Ta2W3Mo2 (R-3m), +2% (0001) biaxial strain by TASK -> density of states within about 0.2 eV of the Fermi energy 0.371 states/eV per atom
Co2Zn2AlSn (Amm2) by r2SCAN meta-GGA -> density of states within about 0.2 eV of the Fermi energy 0.470 states/eV per atom
FeCoNi2 (I4/mmm) by r2SCAN meta-GGA -> density of states within about 0.2 eV of the Fermi energy 0.557 states/eV per atom, average Fermi velocity 4.310 10⁵ m/s, electron spin polarization in an energy window around EF -51.74 %, maximum spin magnetic moment on a single atom 2.977 Bohr magnetons
FeCoPt2Ni2 (P-6m2) by MS-PBEl -> density of states within about 0.2 eV of the Fermi energy 0.725 states/eV per atom, electron spin polarization in an energy window around EF -59.01 %, maximum spin magnetic moment on a single atom 3.111 Bohr magnetons
PtFe4Ni3 (C2), uniaxially strained by +4.5% along [100], zero transverse strain by HSE06 hybrid DFT -> density of states within about 0.2 eV of the Fermi energy 0.364 states/eV per atom, electron spin polarization in an energy window around EF -42.73 %, maximum spin magnetic moment on a single atom 3.328 Bohr magnetons
CuFeSb (P4/nmm) by DFT-LDA -> density of states within about 0.2 eV of the Fermi energy 0.623 states/eV per atom, electron spin polarization in an energy window around EF -24.92 %, maximum spin magnetic moment on a single atom 2.231 Bohr magnetons; vs experimental value: ordered moment 1.5 μB (for Fe, neutron powder diffraction)
Lu3Ru2Al (P4/mmm), -3.6% (001) biaxial strain by mBEEF -> density of states within about 0.2 eV of the Fermi energy 0.487 states/eV per atom
Cu5Fe (Cmmm) by EV93 -> density of states within about 0.2 eV of the Fermi energy 0.676 states/eV per atom, electron spin polarization in an energy window around EF -56.66 %, maximum spin magnetic moment on a single atom 2.825 Bohr magnetons
HfFePd6 (P4/mmm), -1.6% biaxial strain in the (001) plane by rMS-RPBEl -> density of states within about 0.2 eV of the Fermi energy 0.458 states/eV per atom, electron spin polarization in an energy window around EF -13.49 %, maximum spin magnetic moment on a single atom 3.481 Bohr magnetons
Cr3Cu (Cmmm) by r2SCAN+rVV10 -> density of states within about 0.2 eV of the Fermi energy 0.767 states/eV per atom, average Fermi velocity 3.812 10⁵ m/s
yttrium monotelluride (P63/mmc), at the lattice parameters of ScTe by mTASK (remark: doubtful) -> density of states within about 0.2 eV of the Fermi energy 0.322 states/eV per atom
HfTi4N5 (Immm) by r2SCAN meta-GGA -> density of states within about 0.2 eV of the Fermi energy 0.402 states/eV per atom
RhNiCuAl (Pmmm) by r2SCAN meta-GGA -> density of states within about 0.2 eV of the Fermi energy 0.421 states/eV per atom, average Fermi velocity 3.484 10⁵ m/s
CdAu4As2 (R-3m) by DFT (PBEsol) -> density of states within about 0.2 eV of the Fermi energy 0.281 states/eV per atom
GeWS2Se2 (C2/m) by DFT-LDA -> density of states within about 0.2 eV of the Fermi energy 0.440 states/eV per atom
Sn4C2TeSe (P-6m2) by HSE06 hybrid DFT -> density of states within about 0.2 eV of the Fermi energy 0.308 states/eV per atom
CrCd3 (Pm-3m) by HSE06 hybrid DFT (remark: not the ground state) -> density of states within about 0.2 eV of the Fermi energy 0.315 states/eV per atom, electron spin polarization in an energy window around EF -13.25 %, maximum spin magnetic moment on a single atom 4.056 Bohr magnetons
MnFe2Ni (P4/mmm) by r2SCAN meta-GGA -> density of states within about 0.2 eV of the Fermi energy 0.642 states/eV per atom, average Fermi velocity 3.457 10⁵ m/s, electron spin polarization in an energy window around EF -53.92 %, maximum spin magnetic moment on a single atom 3.493 Bohr magnetons
RuFeP2 (P21/m) by DFT (PBEsol) -> density of states within about 0.2 eV of the Fermi energy 0.446 states/eV per atom, electron spin polarization in an energy window around EF -31.58 %, maximum spin magnetic moment on a single atom 0.307 Bohr magnetons
TiIr2Ga (I4/mmm), uniaxially strained by -3% along [001], zero transverse strain by DFT (PBEsol) -> density of states within about 0.2 eV of the Fermi energy 0.243 states/eV per atom, average Fermi velocity 7.170 10⁵ m/s, energy relative to the unstrained structure 15.55 meV atom⁻¹, stress along the uniaxial loading direction (positive for tension) -12.23 GPa
ScHfPb (P4/nmm) by DFT-LDA -> density of states within about 0.2 eV of the Fermi energy 0.655 states/eV per atom
SrZrSb2 (R-3m), on the lattice of SrTiSb2 by MS2 -> density of states within about 0.2 eV of the Fermi energy 0.227 states/eV per atom, average Fermi velocity 6.396 10⁵ m/s
InRu2P (Cmcm), at the lattice parameters of MgRu2P by r2SCAN meta-GGA -> density of states within about 0.2 eV of the Fermi energy 0.633 states/eV per atom
Sc4TiCd5 (P4/mmm), -0.5% (110) biaxial strain by HISS -> density of states within about 0.2 eV of the Fermi energy 0.463 states/eV per atom, electron spin polarization in an energy window around EF -5.56 %, maximum spin magnetic moment on a single atom 1.240 Bohr magnetons
LuCo2Ni (P4/mmm) by PBEsol+SOC -> density of states within about 0.2 eV of the Fermi energy 1.126 states/eV per atom, maximum spin magnetic moment on a single atom 1.263 Bohr magnetons, largest orbital moment magnitude on any atom 0.092 Bohr magnetons
TaVSSe3 (P3m1) by LDA (VWN) -> density of states within about 0.2 eV of the Fermi energy 0.647 states/eV per atom, electron spin polarization in an energy window around EF -1.62 %, maximum spin magnetic moment on a single atom 0.178 Bohr magnetons
ZnPd2In (P4/mmm) by GAM -> density of states within about 0.2 eV of the Fermi energy 0.402 states/eV per atom, average Fermi velocity 7.677 10⁵ m/s, Hill shear modulus 40.73 GPa, VRH-averaged elastic modulus E 108.5 GPa, relative total energy (Fm-3m phase taken as zero) -0.49 meV atom⁻¹, ν (Hill average) 0.332
MgLa2NiIn (P4/mmm) by r2SCAN+SOC -> density of states within about 0.2 eV of the Fermi energy 0.781 states/eV per atom
YCo2As2 (I4/mmm) by r2SCAN meta-GGA -> density of states within about 0.2 eV of the Fermi energy 0.329 states/eV per atom, electron spin polarization in an energy window around EF 1.22 %, Hill shear modulus 72.03 GPa, VRH-averaged elastic modulus E 182.4 GPa, single-crystal elastic constant C11 237.1 GPa, single-crystal elastic constant C12 66.48 GPa
BaAl4 (I4/mmm), +1.5% biaxial strain in the (001) plane, other dimensions held by SCAN -> density of states within about 0.2 eV of the Fermi energy 0.268 states/eV per atom, energy relative to the unstrained structure 3.559 meV atom⁻¹, half-trace of the in-plane stress tensor (compression negative) 1.689 GPa
AgAuZnGeTe4 (I-4) by r2SCAN meta-GGA -> density of states within about 0.2 eV of the Fermi energy 0.092 states/eV per atom
BaCoRhP2 (I-4m2) by DFT-LDA -> density of states within about 0.2 eV of the Fermi energy 0.770 states/eV per atom